sX-LDA gives rhombohedral BSiPN4 (R3) ((10-10) biaxial strain, ε∥ = +4.5%, ε⊥ = 0) a computed band gap of 4.88 eV.

r²SCAN predicts that PbReF6 (R-3) (remark: doubtful: it relaxed to a cell whose proportions differ from the given one's by over 8%) has a lowest ω_opt(Γ) (< 0 if imaginary) of 81.30 cm-1.

LDA gives rhombohedral PbSnO3 (lead metastannate) (R-3) (at 3 GPa) an atomic volume of 14.8 Å³/atom. Experiment gives PbSnO3 (Fd-3m) at ambient pressure a volume of 15.39 Å³/atom (diffraction).

LDA gives tetragonal RhY2Mg (P4/mmm) an atomic volume of 22.5 Å³/atom.

HSE06 predicts that Rb2NaTcO4 (I-4) has a computed band gap of 1.98 eV.

GGA-PBEsol predicts that cubic RhTiLiGe (F-43m) has an E_f of -0.75 eV atom⁻¹.

PET-OMat-S (machine-learned potential) gives RuPt2 (Immm) a lowest ω_opt(Γ) (< 0 if imaginary) of 98.22 cm-1.

r2SCAN+SOC predicts that cubic SnTi3 (Pm-3m) has an atomic volume of 17.9 Å³/atom.

rVV10 gives monoclinic InSbS4 (P2/m) (-0.5% strain applied along the [010] axis) a lowest ω_opt(Γ) (< 0 if imaginary) of 64.22 cm-1.

GGA-PBEsol predicts that monoclinic SnMg2Cs2Te4 (C2/m) has an atomic volume of 36.8 Å³/atom.

rVV10 gives hexagonal MnSe2 (manganese diselenide) (P6_3/mmc) (with the lattice vectors of VSe2) a net spin moment of 0.77 μB/atom. As measured, MnSe2 (P-3m1) has a saturation moment per atom of 1.3 μB (monolayer, film, approximate, MBE-grown on GaSe-seeded GaAs).

r²SCAN predicts that Ba2Ag5LaSe5S (Cm) (+0.5% biaxial strain in the (010) plane) has an atomic volume of 26.3 Å³/atom.